First-principles data

Measurements on LiSrBO3 (P21/c) find a volume of 11.64 Å³/atom (diffraction).
Q: What does HSEsol give for LiSrBO3 [P21/c]?
A: The volume is 11.4 Å³/atom.

Experiment gives Cs2SO4 (Pnma) a volume of 20.00 Å³/atom (diffraction).
Task: estimate the LAK result for caesium sulfate [Pnma].
Answer: volume 20.1 Å³/atom

Q: What does BLYP give for Ir3La [R-3m]?
A: The volume is 19.9 Å³/atom.

In experiments on Pr2Te4O11 (C2/c), the volume is 14.89 Å³/atom (diffraction).
Q: What does BEEF-vdW give for Pr2Te4O11 [C2/c]?
A: The volume is 16.6 Å³/atom.

Q: What does rev-vdW-DF2 give for C15 Rh2Gd?
A: The volume is 17.7 Å³/atom.

Task: estimate the optB86b-vdW result for Os2Sc [P6_3/mmc].
Answer: volume 16.5 Å³/atom

In the lab, NiZr (Cmcm) shows a volume of 16.65 Å³/atom (diffraction).
Task: estimate the PBE+D3 result for CrB-type NiZr.
Answer: volume 16.2 Å³/atom

In the lab, PtGd (Pnma) shows a volume of 22.25 Å³/atom (diffraction).
Task: estimate the BEEF-vdW result for PtGd [Pnma].
Answer: volume 23.5 Å³/atom

Task: estimate the BLYP result for kagome metal Bi5Ti3Cs.
Answer: volume 35.6 Å³/atom

When MgO (Fm-3m) is measured, the volume is 9.34 Å³/atom (300 K, diffraction).
Task: estimate the DFT (PBEsol) result for magnesium oxide [Fm-3m].
Answer: volume 9.4 Å³/atom

Experiment gives Rb4GeP4Se12 (Pca21) a volume of 30.18 Å³/atom (293 K, diffraction).
Task: estimate the DFT (PBEsol) result for Rb4GeP4Se12 [Pca2_1].
Answer: volume 29.8 Å³/atom

As measured, AgGaS2 (I-42d) has a volume of 21.30 Å³/atom (diffraction).
Q: What does optB86b-vdW give for chalcopyrite silver thiogallate?
A: The volume is 21.6 Å³/atom.

Experiment gives V3Si (Pm-3n) a volume of 13.15 Å³/atom (diffraction).
Q: What does optB88-vdW give for A15 V3Si [Pm-3n]?
A: The volume is 12.9 Å³/atom.

Measurements on TiAg2Cs2S4 (P42/mcm) find a volume of 27.35 Å³/atom (153 K, diffraction).
Task: estimate the hybrid DFT (HSE06) result for TiAg2Cs2S4 [P4_2/mcm].
Answer: volume 28.7 Å³/atom

Experiment gives Al2Ca3Si3O12 (Ia-3d) a volume of 10.38 Å³/atom (156 K, diffraction).
Q: What does optB88-vdW give for grossular garnet Al2Ca3Si3O12?
A: The volume is 10.5 Å³/atom.

Task: estimate the r²SCANh result for defect chalcopyrite zinc thiogallate.
Answer: volume 20.9 Å³/atom

Q: What does SCAN give for β-Ge3N4 [P63/m]?
A: The volume is 12.4 Å³/atom.

As measured, ZnTmCsTe3 (Cmcm) has a volume of 34.86 Å³/atom (153 K, diffraction).
Task: estimate the RPBE result for ZnTmCsTe3 [Cmcm].
Answer: volume 39.6 Å³/atom

Measurements on K2SiO3 (P21/c) find a volume of 16.80 Å³/atom (diffraction).
Task: estimate the r²SCANh result for K2SiO3 [P21/c].
Answer: volume 16.6 Å³/atom

Q: What does r²SCAN+D4 give for ErPdBi [F-43m]?
A: The volume is 24.1 Å³/atom.

Task: estimate the r²SCAN+U+rVV10 result for tungsten tetrachloride [C2/m].
Answer: volume 24.6 Å³/atom

Task: estimate the PBE0 result for LaOs4Sb12 [Im-3].
Answer: volume 23.7 Å³/atom

Experiment gives HoB2 (P6/mmm) a volume of 11.85 Å³/atom (diffraction).
Q: What does DFT (PBEsol) give for AlB2-type holmium diboride?
A: The volume is 11.6 Å³/atom.

When NbCuCs2Se4 (Fddd) is measured, the volume is 33.39 Å³/atom (293 K, diffraction).
Task: estimate the revTPSS result for NbCuCs2Se4 [Fddd].
Answer: volume 34.3 Å³/atom